{"compound": "WMo3N2", "space_group": "C2/m", "method": "r2SCAN+rVV10", "D(E) averaged from about 0.4 eV below to about 0.4 eV above E_F [states/eV per atom]": 0.544}
{"compound": "WMo", "space_group": "Cmmm", "system": "+1% biaxial strain in the (001) plane", "method": "PBEsol", "strain-induced change in total energy [meV per atom]": 4.419, "average in-plane stress (tensile positive) [GPa]": 4.527}
{"compound": "Ti4C3N", "space_group": "Pm-3m", "system": "lattice parameters set to Hf4C3N values", "method": "LDA", "D(E) averaged from about 0.2 eV below to about 0.2 eV above E_F [states/eV per atom]": 0.292}
{"compound": "Co4NiSi10", "space_group": "Immm", "system": "applied [100]–[001] shear of +1.8%", "method": "PBE", "D(E) averaged from about 0.4 eV below to about 0.4 eV above E_F [states/eV per atom]": 0.294, "strain-induced change in total energy [meV per atom]": 0.600, "shear stress [GPa]": 0.831}
{"compound": "La2MnFeO6", "space_group": "R-3", "system": "uniaxial strain ∥ [0001]: +2%, transverse dimensions constant", "method": "PBEsol", "remark": "not the ground state", "avg. NN distance r_NN [Å]": 2.038, "minimum first-shell distance around O [Å]": 1.940, "maximum distance from O to its first-shell neighbors [Å]": 2.032}
{"compound": "Zr2GeSiO8", "space_group": "I-4", "system": "-3% biaxial (001) strain at constant perpendicular cell length", "method": "PBE", "calculated bandgap energy [eV]": 4.25}
{"compound": "Ca2TaTiO6", "space_group": "P4/mmm", "system": "at a pressure of 2.5 GPa", "method": "LDA", "D(E) averaged from about 0.2 eV below to about 0.2 eV above E_F [states/eV per atom]": 0.186}
{"compound": "β-Ti3Au", "space_group": "Pm-3n", "system": "-0.8% biaxial strain parallel to (001)", "method": "PET-MAD-S 1.6 (machine-learned potential)", "strain-induced change in total energy [meV per atom]": 1.839, "average in-plane stress (tensile positive) [GPa]": -2.222}
{"compound": "YVCoCu", "space_group": "Amm2", "method": "SevenNet-0 (machine-learned potential)", "mean atomic volume [Å³/atom]": 17.2}
{"compound": "HfNb4C2N3", "space_group": "R3m", "system": "+1.6% biaxial (0001) strain at constant perpendicular cell length", "method": "PET-OMat-S (machine-learned potential)", "strain-induced change in total energy [meV per atom]": 10.40, "average in-plane stress (tensile positive) [GPa]": 8.874}
{"compound": "Li2BiAsF12", "space_group": "P-1", "method": "PW91", "calculated bandgap energy [eV]": 2.77}
{"compound": "CuPt-ordered Ga2PAs", "method": "r2SCAN+D3(BJ)", "remark": "without LO-TO splitting", "ω_max(Γ) [cm^-1]": 363}
{"compound": "ZrSiO4", "space_group": "P21212", "method": "HSE06@PBE", "calculated min. direct gap [eV]": 5.239}
{"compound": "InGaSb2", "space_group": "P3m1", "system": "uniaxial strain ∥ [11-20]: -3%, transverse dimensions constant", "method": "PBEsol", "strain-induced change in total energy [meV per atom]": 7.415, "axial stress under uniaxial loading (tensile positive) [GPa]": -2.551}
{"compound": "NaCl-type NaI", "method": "GLLB-SC", "electron effective mass m* [m_0]": 0.31}
{"compound": "beta1-SiNi3", "method": "WC", "average Fermi velocity [10⁵ m/s]": 1.680}
{"compound": "CdHgZn3Te5", "space_group": "Cm", "method": "PBE+D4", "heat of formation [eV/atom]": -0.45}
{"compound": "Cs4BiTaCl12", "space_group": "P-3m1", "method": "PET-MAD-S 1.6+D3(BJ) (machine-learned potential)", "minimum optical phonon frequency ω_min at the Γ point (imaginary modes negative) [cm^-1]": 22.41}
{"compound": "Ga2AlP3", "space_group": "P3m1", "system": "+2.4% biaxial strain in the (0001) plane, other dimensions held", "method": "PBEsol", "strain-induced change in total energy [meV per atom]": 14.75, "average in-plane stress (tensile positive) [GPa]": 4.615}
{"compound": "Ba2ZnWO6", "space_group": "Fm-3m", "method": "PBEsol", "minimum optical phonon frequency ω_min at the Γ point (imaginary modes negative) [cm^-1]": 102.1, "ε_∞ (isotropic average)": 4.995, "direction-averaged n(0)": 2.235, "birefringence (n_e − n_o)": 0.000}
{"compound": "CuSe", "space_group": "Fm-3m", "method": "PBEsol", "remark": "doubtful: it includes the strain energy of another functional's geometry", "heat of formation [eV/atom]": -0.08, "lab value": "CuSe (α, P63/mmc): formation enthalpy -39.5 kJ/mol (298 K)"}
{"compound": "GeSi5N8", "space_group": "R-3m", "system": "at a pressure of 3 GPa", "method": "PBE", "mean atomic volume [Å³/atom]": 8.6}
{"compound": "Rh2O3", "space_group": "R-3c", "system": "+3% biaxial strain parallel to (0001)", "method": "PBE", "minimum optical phonon frequency ω_min at the Γ point (imaginary modes negative) [cm^-1]": 184.0}
{"compound": "Ta2WC3", "space_group": "C2/m", "system": "-2.4% uniaxial strain along [010]", "method": "PBEsol", "D(E) averaged from about 0.4 eV below to about 0.4 eV above E_F [states/eV per atom]": 0.359, "axial stress under uniaxial loading (tensile positive) [GPa]": -11.37}
{"compound": "BaPbZr2O6", "space_group": "Pmm2", "system": "+6.75% shear strain between [001] and [100]", "method": "HSE06@PBE", "calculated bandgap energy [eV]": 4.97}
{"compound": "wurtzite InP", "space_group": "P63mc", "method": "revPBE+D3(BJ)", "calculated min. direct gap [eV]": 0.859, "lab value": "InP (P63mc): band gap 1.42 eV (nanostructure, 300 K, photoluminescence)"}
{"compound": "Nb2Se3Te", "space_group": "P-6m2", "system": "P3m1 ordered phase, 15% dissimilar pairs", "method": "PBE+D3(BJ)", "density ρ [g/cm³]": 7.115, "avg. NN distance r_NN [Å]": 2.639, "unit-cell edge length a [Å]": 3.460, "lattice constant c [Å]": 24.77}
{"compound": "InGaSiO4", "space_group": "C2/m", "method": "MACE-MPA-0 (machine-learned potential)", "heat of formation [eV/atom]": -1.90}
{"compound": "Ga4Al4N3As5", "space_group": "Pm", "method": "MACE-MPA-0 (machine-learned potential)", "mean atomic volume [Å³/atom]": 18.1}
{"compound": "MgTi2O4", "space_group": "Fd-3m", "system": "at a pressure of 10 GPa", "method": "PBEsol", "D(E) averaged from about 0.4 eV below to about 0.4 eV above E_F [states/eV per atom]": 0.530}
{"compound": "CuIn2", "space_group": "Amm2", "system": "at a pressure of 2 GPa", "method": "PBEsol", "relative volume change [%]": -3.267}
{"compound": "NbFe6Ge6", "space_group": "P6/mmm", "system": "applied [1-100]–[0001] shear of +3%", "method": "PBE", "avg. NN distance r_NN [Å]": 2.498, "minimum first-shell distance around Nb [Å]": 2.730, "maximum distance from Nb to its first-shell neighbors [Å]": 3.275}